Computed values

We ran r2SCAN+D3(BJ) on Cd3Sn5O8 [#99] and found that its average volume per atom is 17.4 A^3/atom.
We ran PBE+U on MnFe2O3 [#65] and found that its average volume per atom is 10.9 A^3/atom.
When CoRu [#65] (at 6 GPa) is calculated with MACE-MPA-0 (machine-learned potential), the average volume per atom is 12.7 A^3/atom.
When MnP-type palladium monosilicide (+1.6% biaxial strain in the (010) plane) is calculated with PBE, the average volume per atom is 15.2 A^3/atom. In experiments on unstrained PdSi (Pnma), the volume is 14.51 Å³/atom (diffraction).
We ran LDA on muriate of potash and found that its average volume per atom is 28.3 A^3/atom. As measured, it has a volume of 31.08 Å³/atom (298 K, diffraction).
When TiSiC2 [#156] is calculated with PET-OMAD-S (machine-learned potential), the average volume per atom is 11.6 A^3/atom.
When CdZn2Se3 [#156] is calculated with PBEsol, the average volume per atom is 24.1 A^3/atom.
When B6O [R-3m] (-4.5% uniaxial strain along [0001]) is calculated with r2SCAN, the average volume per atom is 7.0 A^3/atom. Measurements on unstrained B6O (R-3m) find a volume of 7.34 Å³/atom (diffraction).
We ran r2SCAN on Ba2LaNbO6 [#12] (-1.5% biaxial strain in the (010) plane) and found that its average volume per atom is 15.9 A^3/atom. Experimentally, unstrained Ba2LaNbO6 (C2/m) has a volume of 15.61 Å³/atom (300 K, diffraction).
When AuSbO2 [#166] (at 10 GPa) is calculated with MACE-MPA-0 (machine-learned potential), the average volume per atom is 15.8 A^3/atom.
When Al2PAs [#160] (-2.4% biaxial strain in the (0001) plane) is calculated with PBE, the average volume per atom is 21.4 A^3/atom.
We ran PBEsol on Ag3Au3Sn2 [R3m] and found that its average volume per atom is 18.5 A^3/atom.
When W2S3Se [#8] (-0.5% uniaxial strain along [010]) is calculated with MACE-MPA-0+D3(BJ) (machine-learned potential), the average volume per atom is 18.3 A^3/atom.
When SnGe3Te4 [#12] (+1.6% uniaxial strain along [001]) is calculated with PET-MAD-S 1.6 (machine-learned potential), the average volume per atom is 28.3 A^3/atom.
When SrCaFe2O6 [#123] (-3% biaxial strain in the (100) plane) is calculated with SevenNet-l3i5 (machine-learned potential), the average volume per atom is 11.3 A^3/atom.
We ran LDA on InGaPAs [#156] (+1.2% biaxial strain in the (0001) plane) and found that its average volume per atom is 23.9 A^3/atom.